Simulation summary

r²SCAN gives Ca2MgPt4Si3 (P-4m2, tetragonal) a V/N of 17.9 Å³/atom.
r²SCAN gives Y2NiGa3 (Cm, monoclinic) a V/N of 19.0 Å³/atom.
r2SCAN+rVV10 predicts that SmTbO2Br2 (P4mm, tetragonal) has a V/N of 20.3 Å³/atom.
r2SCAN+rVV10 gives CdGa2Se3S (P1, triclinic) a V/N of 24.7 Å³/atom.
r2SCAN+rVV10 gives LiAcOI2 (P4/nmm, tetragonal) a V/N of 27.7 Å³/atom.
r²SCAN predicts that Fe2AsSe3 (Pm, monoclinic) has a V/N of 16.5 Å³/atom.
r²SCAN gives InTi5Se2S6 (C2/m, monoclinic) a V/N of 19.3 Å³/atom.
r²SCAN gives CsNaTc2O8 (R-3m) a V/N of 17.7 Å³/atom.
Experimentally, C6H6NO5P (Fdd2) has a volume of 9.93 Å³/atom (295 K, diffraction). r2SCAN+rVV10 gives C6H6NO5P (Fdd2) a V/N of 9.5 Å³/atom.
r²SCAN gives Ag2Zn4Al (R-3m) a V/N of 15.8 Å³/atom.
r2SCAN+U+rVV10 predicts that Ni2RhI6 (C2/m, monoclinic) has a V/N of 29.7 Å³/atom.
Experimentally, SiO2 (P3221) has a volume of 12.54 Å³/atom (diffraction). r²SCAN predicts that SiO2 (Pmma, orthorhombic) has a V/N of 17.6 Å³/atom.
r2SCAN+U+rVV10 gives Cs2HgWCl6 (R-3m, rhombohedral) a V/N of 36.0 Å³/atom.
When BiCd4O(BO3)3 (Cm) is measured, the volume is 12.21 Å³/atom (293 K, diffraction). r²SCAN predicts that BiCd4O(BO3)3 (Cm, monoclinic) has a V/N of 12.2 Å³/atom.
r²SCAN predicts that Fe3Co3Si2 (Pmmm, orthorhombic) has a V/N of 10.9 Å³/atom.
r²SCAN gives Pt2Ge3 (P21/m, monoclinic) a V/N of 18.2 Å³/atom.